Within optB88-vdW, TiSnPtTe6 [P3m1] is found to have an atomic volume of 29 Å3/atom.
Within r2SCAN, orthorhombic intermetallic La3Zn2Ga [Cmmm] is found to have an atomic volume of 27 Å3/atom.
Within SevenNet-l3i5 (machine-learned potential), VMoN [Imma] (remark: doubtful: it relaxed to a cell whose proportions differ from the given one's by over 8%) is found to have an atomic volume of 12 Å3/atom.
Within r2SCAN, tetragonal intermetallic RuNiIr [I4mm] is found to have an atomic volume of 13 Å3/atom.
Within vdW-DF3-opt2, tetragonal BaIr2As2 (barium iridium arsenide) [I4/mmm] is found to have an atomic volume of 21 Å3/atom.
Within r2SCAN, Nb3Pd [Pm-3n] is found to have an atomic volume of 17 Å3/atom.
Within SevenNet-l3i5 (machine-learned potential), orthorhombic intermetallic TaRh2 [Cmcm] is found to have an atomic volume of 15 Å3/atom.
monoclinic CdSnGeZnO4 [Pm] was studied in HSE06, where its atomic volume equals 15 Å3/atom.
Ca2SiO4 [C2/c] was studied in LDA, where its atomic volume equals 13 Å3/atom. Experiment gives Ca2SiO4 (P21/c) a volume of 12.32 Å³/atom (diffraction).
Within PBEsol, orthorhombic intermetallic AuCd [Pnma] is found to have an atomic volume of 18 Å3/atom. In the lab, AuCd (Pm-3m) shows a volume of 18.30 Å³/atom (diffraction).
Within PET-MAD-S 1.6 (machine-learned potential), hexagonal TiPtSi (titanium platinum silicide) [P-62m] is found to have an atomic volume of 15 Å3/atom.
B2 RhAl [Pm-3m] (-1% biaxial strain in the (110) plane) was studied in rev-vdW-DF2, where its atomic volume equals 13 Å3/atom.
hexagonal Mg4Cu2SnGe (magnesium copper tin germanide) [P-6m2] was studied in OFR2, where its atomic volume equals 18 Å3/atom.
Within HSE06, Tl2CdSnTe4 [I-42m] is found to have an atomic volume of 43 Å3/atom.
Zr4AlAsN2 [P-6m2] was studied in HSE06, where its atomic volume equals 16 Å3/atom.
Within PBEsol, hexagonal intermetallic Zr3Sn [P6_3/mmc] is found to have an atomic volume of 22 Å3/atom. Experimentally, Zr3Sn (Pm-3n) has a volume of 22.31 Å³/atom (diffraction).
Within HSE06, Zn5S3Te2 [C2] (-1.5% uniaxial strain along [010]) is found to have an atomic volume of 23 Å3/atom.
Within r2SCAN, tetragonal Ba3Ti2O6 (barium titanium oxide) [I4/mmm] is found to have an atomic volume of 16 Å3/atom.
Within LDA, NaAg3ZrS4 [P-43m] is found to have an atomic volume of 23 Å3/atom.
tetragonal SrMoO4 (strontium molybdenum oxide) [I4_1/amd] was studied in r2SCAN, where its atomic volume equals 17 Å3/atom. As measured, SrMoO4 (I41/a) has a volume of 14.59 Å³/atom (diffraction).
Within mBEEF, rhombohedral GaAlB2N4 [R3m] ((0001) in-plane biaxial strain of -1%) is found to have an atomic volume of 8 Å3/atom.
tetragonal YOsGe3 (yttrium osmium germanide) [I4mm] was studied in r2SCAN, where its atomic volume equals 19 Å3/atom.
Within HSEsol, cubic intermetallic CaIn3 [Pm-3m] is found to have an atomic volume of 25 Å3/atom.
Within PET-OMAD-S (machine-learned potential), rhombohedral Y2SiSe [R-3m] is found to have an atomic volume of 24 Å3/atom.